DFT results

4H-barium manganite
functional: r2SCAN+U
largest spin moment within a sphere: 2.56 μB
best other order less best altermagnet: -49 meV per magnetic atom
lab value: BaMnO3 (P63cm): ordered moment = 1.31 μB (for Mn, at 1.7 K, by neutron diffraction, on a powder)

TlGeVTe3 (space group P21/m)
functional: r2SCAN+rVV10
electrons per atom (filled shells, V 3d): 3.8
band centre from the Fermi level (filled shells, V 3d): -1.80 eV
electrons per atom (filled shells, Te 5s): 1.8
band centre from the Fermi level (filled shells, Te 5s): -11.45 eV
electrons per atom (filled shells, Te 5p): 4.3
band centre from the Fermi level (filled shells, Te 5p): -2.95 eV

AuPt8Y3 (space group R3m)
functional: r²SCAN
colour CIELAB (L*): 80
colour CIELAB (a*): -4
colour CIELAB (b*): -1
colour CIELAB (C*): 4

Sc2Ni2Si (space group Immm)
functional: r²SCAN
permittivity at 633 nm (ε1): -0.90
permittivity at 633 nm (ε2): 17